DFT results

As measured, CrPO4 (Imma) has a volume of 11.74 Å³/atom (diffraction). According to GGA-PBEsol, β-CrPO4 (no spin) has a cell volume per atom of 9.6 Å3/atom. In the lab, unstrained LaN (Fm-3m) shows a Debye temperature of 300 K (calorimetric). According to CHGNet 0.3.0 (machine-learned potential), LaN (space group Fm-3m) (on the lattice of ThN) has a polycrystalline longitudinal sound velocity of 5.313 km s⁻¹, a S-wave velocity of the polycrystalline material of 2.338 km s⁻¹ and a ΘD (elastic) of 303.9 K. According to HSE, BaSrFeSbO6 (space group F-43m) has a net magnetization of 0.50 Bohr magnetons per atom. Measurements on unstrained Al4CO4 (orthorhombic) find a refractive index of 1.985 (at 589 nm, least principal value). According to LAK, Al4CO4 (space group Cmc2_1) (+6.75% shear strain between [010] and [100]) has a threshold energy for strong absorption (10 per micrometer) of 5.690 eV, a reflectance at 589 nm of 7.915 %, an optical constant n at 589 nm of 1.783, an extinction coefficient at 589 nm of 0.000, an optical constant n at 193 nm of 2.218 and an extinction coefficient at 193 nm of 0.303. At the r²SCAN level, Pb2NiF6 (space group P-3m1) (on the lattice of Ba2NiF6) shows a highest spin moment of any atom of 1.739 Bohr magnetons. At the v2-sregTM level, the zirconium niobium selenide ZrNbSe4 (space group P2/m) (-3% uniaxial strain along [001]) shows a density of states within about 0.2 eV of the Fermi energy of 0.442 states/eV per atom. At the GGA-PBEsol level, Ba2TiO3F2 (space group P4/nmm) shows a harmonic average of the effective mass of holes over crystal directions of 1.555 m₀. At the N12 level, Pb2Sn2SeS3 (space group Cmmm) (+1% uniaxial strain along [001], other dimensions held) shows an elastic strain energy of 0.543 meV/atom and a uniaxial normal stress (compression negative) of 0.907 GPa.